compound, symmetry, case, functional, result, lab value
LiLu2Os, Fm-3m, no spin, r2SCAN+rVV10, volume per atom 18.9 Å³/atom, -
H3CO-Si-O-Si-SH surface dimer (ε = +1.5%), -, -, r2SCAN ΔSCF with a full core hole, O 1s core-level shift -0.04 eV; shift in 2p binding energy of the Si atom on the right 1.33 eV, -
Cs4Sb2O5, Cm, -, DFT-r2SCAN, volumetric mass density 4.72 g/cm^3; E_coh 3.65 eV/atom, -
Sc2LiRbO4, R3m, -, DFT-r2SCAN, volumetric mass density 3.99 g/cm^3; energy relative to competing phases 49 meV per atom; E_coh 5.76 eV/atom, -
Pd3YSe4(110) slab, Pm-3n, alternative termination, r2SCAN+rVV10, E_surf 0.83 J m-2, -
"SiO2: α-quartz with 3 O added, in charge state −2, structure b5348b", -, -, DFT-r2SCAN, ΔE vs. initial structure -0.50 eV, -
Hg4Nb2Ta8C5, P-3m1, -, DFT-r2SCAN, volumetric mass density 13.73 g/cm^3; energy relative to competing phases 24 meV per atom; E_coh 6.64 eV/atom; DOS(EF) 0.29 per eV per atom, -
Ba2CaB2O6, C2/m, -, DFT-PBE, volume per atom 14.8 Å³/atom, volume = 13.76 Å³/atom (diffraction)
AlAu6Mo2C, Pmm2, -, DFT-r2SCAN, enthalpy of formation -0.04 eV/atom, -
"SnS, doped with 10^17.5 cm⁻³ Li, grown at 400 °C with anion share 0.5", -, -, r2SCAN, log₁₀ of the valence-band hole concentration in cm⁻³ 19.40; acceptor level above the valence band maximum 0.00141 eV; log₁₀ of the charge carried by compensating defects in e per cm³ 12.26; dopant chemical potential relative to saturation -0.496 eV, -
LaMgIrSn2, P4/nmm, -, DFT-r2SCAN, volumetric mass density 8.08 g/cm^3; energy relative to competing phases 2 meV per atom; E_coh 4.54 eV/atom; DOS(EF) 0.38 per eV per atom, -
rock-salt scandium(III) nitride, -, -, DFT-PBE, enthalpy of formation -1.90 eV/atom, "formation enthalpy = -75 kcal/mol, or -1.63 eV/atom (298 K)"